HSE06 predicts that the (100) surface of RbMgBi in P4/nmm (4.9 Å film) has a theoretical band gap of 1.20 eV. HSE06 predicts that a neutral Ga-on-Ni antisite (GaNi) in AgNi$_2$GaF$_8$ in Cmmm (vs. pure elements, 24 atoms/cell) (remark: doubtful: it includes the strain energy of another functional's geometry) has a defect formation energy of 1.58 eV. vdW-DF2 predicts that HfTiInAl in I4/mmm has a longitudinal speed of sound in a polycrystal of 4.443 km/s, a transverse speed of sound in a polycrystal of 2.436 km/s and an elastic Debye temperature of 297.8 K. Experiment gives undoped BiTaO4 (P-1) a band gap of 2.77 eV (powder, UV-visible diffuse reflectance). r2SCANh predicts that Sb replacing Bi (SbBi) (site 2 of 2) in beta-bismuth orthotantalate (1/4 substitution) has a theoretical widest gap near the Fermi level of 4.023 eV and a theoretical gap between filled and empty levels of 4.023 eV.